Computed values

formula  space group  system  experiment  theory  remark  result
YZnPTe  R-3m, no. 166  -  -  rev-vdW-DF2  -  formation energy -0.9 eV atom⁻¹
Ca₃Ag₂Ga  P4/mmm, no. 123  -  -  PET-MAD-S 1.6 (machine-learned potential)  -  c44 27.34 GPa; isotropic Poisson ratio (VRH) 0.279; longitudinal wave velocity of the polycrystalline aggregate 3.964 km s⁻¹; polycrystalline transverse sound velocity 2.193 km s⁻¹; elastic-constant Debye temperature T_D 249.7 K
MnRh₂Ga  Fm-3m, no. 225  UUDD spin arrangement  -  r²SCAN  -  magnetic moment per atom 0.0 μB per atom
Sr₂ZnPAs  Cmc2₁, no. 36  -  -  mBEEF  -  directionally averaged hole effective mass (harmonic mean) 0.386 m₀
Ca₂MoAgO₆  C2/m, no. 12  -  -  GGA-PBEsol  -  density of electronic states g(E) within roughly 0.2 eV on either side of the Fermi level 0.358 states/eV per atom
Pt4TiSSe9  P3m1  -  -  SG4  doubtful: it includes the strain energy of another functional's geometry  formation energy -0.5 eV atom⁻¹
CaSnCl₄  C2/m, no. 12  -  -  DD-RSH-CAM  -  calculated smallest direct gap 4.980 eV
NbV₂P  Cmcm, no. 63  -  -  LDA  -  calculated band gap E_g 0.0 eV
Fe₂ZnAl  I4/mmm, no. 139  opposite spins on successive (110) layers  -  r²SCAN  -  density of electronic states g(E) within roughly 0.4 eV on either side of the Fermi level 0.737 states/eV per atom; spin polarization P close to the Fermi level 17.61 %; largest local spin magnetic moment μ_spin 2.726 Bohr magnetons; energy difference E − E(FM start) 187.6 meV per Fe atom
C₁₀H₆Tl₂F₄N₄  C2/m, no. 12  under 2 GPa  -  rVV10  -  volume per atom 11 Å³/atom
NiPt  Pmma, no. 51  under 6 GPa  Ni0.5Pt0.5 (alloy, Fm-3m) at ambient pressure: ordered moment = 0.28 μB (for Ni, magnetic diffuse neutron scattering)  r²SCAN  -  density of electronic states g(E) within roughly 0.2 eV on either side of the Fermi level 0.912 states/eV per atom; mean Fermi velocity ⟨v_F⟩ 3.573 10⁵ m/s; spin polarization P close to the Fermi level -62.24 %; largest local spin magnetic moment μ_spin 0.923 Bohr magnetons
In₅GaAlN₇  R3m, no. 160  -  -  PET-MAD-S 1.6 (machine-learned potential)  -  lowest zone-centre optic mode frequency (negative when imaginary) 60.67 cm⁻¹
Mg2BeCd3Te6  P3m1  -  -  DD-r2SCANH  -  calculated smallest direct gap 2.307 eV
GeSe  Pmma, no. 51  -  -  r2SCAN+D3(BJ)  -  density of electronic states g(E) within roughly 0.2 eV on either side of the Fermi level 0.081 states/eV per atom
ordered Al₀.₆In₀.₄As₀.₄Sb₀.₆  Cm, no. 8  -  -  r²SCAN  -  calculated band gap E_g 1.0 eV
SrSnN₂O₈  C2/m, no. 12  -  -  SevenNet-l3i5 (machine-learned potential)  -  bulk modulus B 75 GPa